First-principles data

With PBEsol, we obtain for Cr-site Re in CrSi2 (chromium disilicide) (space group I4/mmm, no. 139) (1 of 9 replaced) a substitutional energy of 0.2 eV.

Calculations on Ge substituting for Ga in Zr2Ga (space group I4/mcm) (25% Ge) with PBE yield a DOS near E_F (about ±0.4 eV) of 0.903 states/eV per atom.

With HSE03, we obtain for BC2P (space group Pmm2, no. 25) a calculated band gap E_g of 0.8 eV.

With PBE+D3(BJ), we obtain for a sheet of Bi2OS2 (space group P4/nmm, no. 129) (thickness 1 layer) a mean nearest-neighbour (NN) spacing of 2.501 Å, a height difference Δz between the highest and lowest atoms of 11.03 Å and a cell parameter a of 3.940 Å.

With PBE0@PBE, we obtain for orthorhombic germanium(II) selenide a calculated band gap E_g of 1.9 eV. As measured, it has a band gap of 1.1 eV (orthorhombic, indirect).

With r²SCAN, we obtain for Se-site Bi (next to 2 Cd and 2 Hg) in ordered Mg0.25Cd0.25Hg0.5Se (space group Pmm2, no. 25) (1 of 16 replaced) a cell parameter a of 4.353 Å, a lattice constant b of 8.707 Å, a lattice parameter c of 6.130 Å, a mean distance between the dopant and its 4 nearest neighbours of 2.815 Å and an atomic volume change ΔΩ/Ω_0 of 1.686 %.

With r²SCAN, we obtain for C substituting for N (next to 3 Al and 1 Ga) in Ga4AlN3P2 (space group Cm) (1 in 9) a substitutional energy of 2.0 eV.

With PET-MAD-S 1.6 (machine-learned potential), we obtain for AgPS3(010) surface (space group C2/m, no. 12) (film thickness 13.5 Å) a surface energy of 0.2 J/m2.

With PET-MAD-S 1.6 (machine-learned potential), we obtain for the (001) surface of In (indium metal) (space group Im-3m, no. 229) (film thickness 11.4 Å) a surface energy of 0.5 J/m2. Experiment gives In (I4/mmm) a mean surface energy of 0.63 J/m² (generally measured just below the melting point).

With LDA, we obtain for the (101) surface of Zr2Si (space group I4/mcm) (8.2 Å film) (remark: doubtful: it includes the strain energy of another functional's geometry) a surface energy of 2.4 J/m2.

With PBEsol, we obtain for the (100) surface of VGeO4 (space group Cmmm) (6.3 Å film) a mean nearest-neighbour (NN) spacing of 1.809 Å, a z_max − z_min of the slab's atomic positions of 6.014 Å and a shortest interatomic distance of 1.736 Å.

With r²SCAN, we obtain for Li8Ag4Bi3Sb (space group P-43m, no. 215) a calculated band gap E_g of 0.0 eV.

With MACE-MPA-0 (machine-learned potential), we obtain for a neutral C vacancy (next to 3 Nb and 3 Zr) in Zr3NbC4 (space group R-3m) (32-atom cell, from the pure elements) a formation energy E_f of 0.8 eV.

Calculations on AlCu(11-20) surface (space group P-6m2, no. 187) (film thickness 6.9 Å) with r²SCAN yield a mean nearest-neighbour (NN) spacing of 2.480 Å, a z_max − z_min of the slab's atomic positions of 5.560 Å and a shortest interatomic distance of 2.456 Å.

With PET-MAD-S 1.6 (machine-learned potential), we obtain for Sr2Ca2SiGe (space group Pmn21) (remark: without LO-TO splitting) a top zone-centre optical mode of 238 cm-1.

With r²SCAN, we obtain for the (110) surface of cubic BAs (space group F-43m) (15.3 Å film) a calculated minimum direct band gap of 1.742 eV. As measured, bulk BAs (zinc blende, F-43m) has a smallest direct gap of 4.12 eV (300 K, spectroscopic ellipsometry).